Calculated properties

| compound | symmetry | case | experiment | method | remark | result |
|---|---|---|---|---|---|---|
| AuInSn2 | P4mm | +0.5% biaxial strain in the (001) plane | - | DFT-PBEsol | - | average of the two in-plane principal stresses (tension taken as positive) 0.324 GPa |
| Sr2NbSnO6 | P4/mmm | under an applied pressure of 12 GPa | - | PET-OMat-S (machine-learned potential) | - | volume 13.0 Å³ per atom |
| cubic perovskite CsMgF3 | - | under biaxial strain of +0.8% in the (001) plane | - | DFT-PBEsol | - | strain-induced change in total energy 0.384 meV per atom; average of the two in-plane principal stresses (tension taken as positive) 0.870 GPa |
| YInGa2O6 | R3 | - | - | DFT-PBEsol | - | electron effective mass m* 0.26 mₑ |
| WMo3S8 | P-6m2 | under biaxial strain of -2.4% in the (0001) plane | - | GFN1-xTB (tight binding) | doubtful: it relaxed to a cell whose proportions differ from the given one's by over 8% | lowest ω_opt(Γ) (< 0 if imaginary) 15.14 cm-1 |
| CsKTe | F-43m | - | - | DFT (LDA) | - | B_0 15 GPa |
| Ba3Zr2TiO9 | P4/mmm | - | - | rigid-ion Morse (force field) | - | G_VRH 102.4 GPa; VRH-averaged elastic modulus E 256.9 GPa; elastic stiffness constant C11 332.2 GPa; elastic stiffness constant C12 91.37 GPa; elastic stiffness constant C13 98.76 GPa; elastic stiffness constant C33 328.8 GPa |
| In3Al3P3Sb2As | Pmm2 | - | - | DFT-r2SCAN | - | volume 26.1 Å³ per atom |
| Cs2AgScCl6 | P4/mmm | - | - | PET-MAD-S 1.6 (machine-learned potential) | without LO-TO splitting | highest optical phonon frequency at Γ 360 cm-1 |
| Pb2MgSSe2 | Immm | under biaxial strain of +3% in the (010) plane | - | DFT-PBE | - | strain-induced change in total energy 18.16 meV per atom; average of the two in-plane principal stresses (tension taken as positive) 3.299 GPa |
| NiCu3 | Pm-3m | fixed PtCu3 cell | - | DFT-PBEsol | without LO-TO splitting | highest optical phonon frequency at Γ 210 cm-1 |
| Ca3ZnO4 | Pmm2 | - | - | SevenNet-l3i5 (machine-learned potential) | without LO-TO splitting | highest optical phonon frequency at Γ 493 cm-1 |
| SiGe | P3m1 | - | - | GFN1-xTB (tight binding) | - | lowest ω_opt(Γ) (< 0 if imaginary) 55.42 cm-1 |
| perovskite KMgF3 | Pm-3m | +1.5% uniaxial strain along [110] | unstrained KMgF3 (Pm-3m): static permittivity = 5.98 | DFT-PBEsol | - | ε(0) 6.9 |
| PtLiSi | F-43m | +1% biaxial strain in the (001) plane | - | DFT-PBEsol | - | theoretical energy gap 0.00 eV |
| KYHf2O6 | P4/mmm | - | - | MACE-MPA-0 (machine-learned potential) | - | G_VRH 84.21 GPa; VRH-averaged elastic modulus E 216.2 GPa; elastic stiffness constant C11 303.0 GPa; elastic stiffness constant C12 80.46 GPa; elastic stiffness constant C13 96.23 GPa; elastic stiffness constant C33 356.5 GPa |
| brownmillerite Ba2In2O5 | - | uniaxially strained by -2.25% along [100], zero transverse strain | - | DFT-PBEsol | - | strain-induced change in total energy 4.516 meV per atom; axial stress under uniaxial loading (tensile positive) -3.679 GPa |
| Sn3P4 | P63/m | - | - | PET-OMAD-S (machine-learned potential) | - | enthalpy of formation 0.25 eV per atom |
| SnMoO5 | Amm2 | - | - | DFT (LDA) | - | volume 13.6 Å³ per atom |
| Y2ZrO5 | Cmcm | - | - | DFT-PBEsol | - | electron effective mass m* 0.53 mₑ |
| CrSn7Ge2O20 | C2/m | - | - | PBE+U | - | cell length a 14.27 Å; lattice constant b 6.661 Å; c 7.421 Å; lattice angle β of the conventional cell 92.60 deg |
| La6ZnInC2 | P4/mmm | - | - | DFT-PBEsol | - | density 6.354 g/cm3; mean nearest-neighbor separation 2.778 Å; cell length a 5.144 Å; c 10.25 Å; mean Zn-site bond distance (CN = 12) 3.617 Å |
| Ru4GeSi3 | R3 | +0.75% strain applied along the [0001] axis | - | MACE-MPA-0 (machine-learned potential) | - | volume 13.6 Å³ per atom |
| PtAgIn4 | P4/mmm | - | - | DFT-PBE | - | enthalpy of formation -0.10 eV per atom |
| Pd3Co3GeSi2 | P-6 | - | - | MACE-MPA-0 (machine-learned potential) | without LO-TO splitting | highest optical phonon frequency at Γ 353 cm-1 |
| SnSiC2 | P3m1 | P3m1 atomic arrangement with 25% mixed pairs | - | PET-OMat-S (machine-learned potential) | - | energy relative to the ordered P63mc structure 15.91 meV per atom |
| VPtSe4 | - | sheet, on the lattice of ZrPtSe4 | - | DFT-PBEsol | - | work function 5.38 eV |
| CdCrSe2 | R3m | +2% uniaxial strain along [11-20] | - | DFT-PBE | - | magnetic moment per atom 1.00 Bohr magnetons per atom |
| La2FeAlO6 | R-3 | +1.5% biaxial strain in the (0001) plane | - | DFT-PBE | not the ground state | volume 12.1 Å³ per atom |
| MgSiO3 | Cm | at 2.5 GPa | MgSiO3 (Pbca) at ambient pressure: volume = 10.40 Å³/atom (diffraction) | rigid-ion Morse (force field) | - | volume 9.9 Å³ per atom |
| SrHfN2 | P4/nmm | under an applied pressure of 20 GPa | - | DFT-r2SCAN | - | theoretical smallest direct gap 1.783 eV |
| ZnAl2S2Se2 | Cmm2 | - | - | DFT (LDA) | - | enthalpy of formation -0.95 eV per atom |